{"compound": "SrAg₃Ga", "space_group": "I4mm", "method": "MACE-MPA-0 (machine-learned potential)", "remark": "doubtful: it relaxed to a cell whose proportions differ from the given one's by over 8%", "V/N [Å³/atom]": 23.6}
{"compound": "Sc₂Zr₆SO", "space_group": "Fm-3m", "method": "SevenNet-0 (machine-learned potential)", "V/N [Å³/atom]": 20.4}
{"compound": "CI₃F₃Ge", "space_group": "C2/m", "method": "rVV10", "V/N [Å³/atom]": 28.6}
{"compound": "CZTS", "space_group": "Ama2", "system": "+1.6% uniaxial strain along [100]", "experiment": "unstrained Cu2ZnSnS4 (I-4): volume = 20.02 Å³/atom (293 K, diffraction)", "method": "PET-OMat-S (machine-learned potential)", "V/N [Å³/atom]": 20.6}
{"compound": "nickel carbodiimide", "space_group": "P6₃/mmc", "experiment": "volume = 9.98 Å³/atom (293 K, diffraction)", "method": "DFT-r2SCAN", "remark": "not the ground state; doubtful", "V/N [Å³/atom]": 9.2}
{"compound": "Sn₇Si", "space_group": "P-4m2", "method": "LAK", "V/N [Å³/atom]": 35.4}
{"compound": "Ti₇Te", "space_group": "Fm-3m", "system": "at 9 GPa", "method": "DFT-PBEsol", "V/N [Å³/atom]": 15.7}
{"compound": "WPd₆Au₂", "space_group": "C2/m", "method": "MACE-MPA-0 (machine-learned potential)", "V/N [Å³/atom]": 15.8}